{"formula": "RuO4", "sg": "C2/c", "xc": "LDA", "average volume per atom [Å^3/atom]": 12.7}
{"formula": "α-Ga2O3", "sg": "R-3c", "case": "+2.4% uniaxial strain along [11-20]", "xc": "GFN1-xTB (tight binding)", "average volume per atom [Å^3/atom]": 10.5, "experiment": "unstrained Ga2O3 (C2/m): volume = 10.44 Å³/atom (273 K, diffraction)"}